Calculated properties

* Al$_3$PAs$_2$ (space group C2), (100)-oriented surface, 17.8 Å film: HISS calculated band gap 1.95 eV
* Ta$_4$WMo, film with its surfaces parallel to the (110) planes, about 9 Å thick: HSE06 hybrid DFT calculated band gap 0.00 eV
* IrPt2Sn4 (space group R-3m), (11-20) surface, 10.6 Å film: HSEsol calculated band gap 0.00 eV
* NbCo2Te3 (space group P21/m), sheet, 1 layer: HSE06 hybrid DFT calculated band gap 0.00 eV
* Hf$_5$AlPb$_2$ (space group I4/mcm), (101)-oriented surface, 4.9 Å film: HSE06 hybrid DFT calculated band gap 0.00 eV
* Mn3Sb, (111) film, about 9 Å thick: DFT (PBEsol) calculated band gap 0.00 eV
* α-Nb$_3$Br$_8$, freestanding sheet, 2 layers: rVV10 calculated band gap 0.00 eV [measured: bulk Nb3Br8 (layer-dimerized low-temperature phase, R-3m): optical gap = 0.37 eV (single crystal, FTIR transmission spectroscopy)]
* ε-Ti2N (space group P42/mnm), (101) surface, 7.7 Å film: N12 calculated band gap 0.00 eV
* CdPbAsP (space group Cc), (010)-oriented surface, 12.9 Å film: r2SCANh calculated band gap 0.77 eV
* Ta$_8$Pt (space group I4/mmm), (100)-oriented surface, 4.8 Å film: r2SCAN+SOC calculated band gap 0.00 eV
* Nb$_2$MoGe$_6$ (space group C222): HSE06 hybrid DFT calculated band gap 0.00 eV
* FePt4Ni3 (space group I4/mmm), (100) surface, 3.8 Å film: HSE06 hybrid DFT calculated band gap 0.00 eV
* TiRu$_2$Ge (space group Fm-3m), (110)-oriented surface, 8.5 Å film: TASK calculated band gap 0.00 eV
* CoCu$_4$Al$_5$ (space group C2/m), (100)-oriented surface, 15.0 Å film: HISS calculated band gap 0.00 eV
* Cu$_4$ScInAl$_2$Se$_8$ (space group Amm2): r2SCANh calculated band gap 1.39 eV
* Sc2Ge (space group P4/nmm): r2SCAN meta-GGA calculated band gap 0.00 eV